| compound | space group | system | lab value | method | remark | result |
|---|---|---|---|---|---|---|
| IrPd3Ni4Si8 | Cm | - | - | MS1 | - | electronic DOS in a window of about ±0.4 eV centered on the Fermi energy 0.283 states/eV per atom |
| trigonal SrAu2AgZn2 | P-3m1, #164 | neutral strontium vacancy defect, supercell size: 36 atoms | - | BLYP | doubtful | electronic DOS in a window of about ±0.4 eV centered on the Fermi energy 0.370 states/eV per atom |
| Pb4SnS4Se | Imm2 | (010) surface, 5.9 Å film | - | DFT (PBEsol) | - | ionisation energy 4.25 eV |
| (10-10)-oriented hexagonal La3CrAl3Ge2 surface | P-62m, #189 | 12.4 Å thick | - | PBEsol+DMFT | - | largest persistent d-electron local moment in the paramagnet 3.640 μ_B; instantaneous d-shell moment (maximum over sites) 3.846 μ_B |
| hexagonal W3MoS6Te2 | P-6m2, #187 | neutral antisite molybdenum on the tungsten sublattice (next to 6 Te), supercell size: 36 atoms | - | PBEsol+DMFT | - | largest persistent d-electron local moment in the paramagnet 0.026 μ_B; instantaneous d-shell moment (maximum over sites) 1.748 μ_B |
| (110)-oriented tetragonal RhCo2Al3 surface | P4/mmm, #123 | 8.2 Å thick | - | BEEF-vdW | doubtful: it includes the strain energy of another functional's geometry | surface energy per unit area 2.11 J/m² |
| monoclinic NbTi5C6 | P2/m, #10 | - | - | r2SCAN meta-GGA | - | lattice parameter a 5.333 Å; unit-cell parameter b 3.083 Å; c lattice constant 7.539 Å |
| Y6FeSb2 | P-62m | - | a = 8.158, c = 4.193 Å (diffraction) | DFT (PBEsol) | - | lattice parameter a 8.118 Å; c lattice constant 4.086 Å |